We ran TPSS on Cd3SeTe2 (Imm2) and found that its formation energy is -0.47 eV per atom.
We ran DFT (PBE) on MgCuSSe (P3m1) and found that its formation energy is -0.70 eV per atom.
We ran DFT (PBEsol) on potassium hexafluoronickelate(IV) (Fm-3m) and found that its formation energy is -2.22 eV per atom. In experiments on it, the formation enthalpy is -1963 kJ/mol (at 298 K, by solution calorimetry).
We ran DFT (PBE) on YV4Si2 (P4_2/mnm) and found that its formation energy is -0.40 eV per atom.
We ran DFT-LDA on bismuth oxyfluoride (Pbcm) and found that its formation energy is -1.87 eV per atom.
We ran DFT-LDA on Pb2NbSnO6 (P4/mmm) (remark: doubtful: it includes the strain energy of another functional's geometry) and found that its formation energy is -2.00 eV per atom.
We ran DFT (PBE) on V4ZnPbC2 (P-6m2) and found that its formation energy is -0.25 eV per atom.
When LiBiHf2O6 (P4/mmm) is calculated with DFT (r2SCAN), the formation energy is -2.69 eV per atom.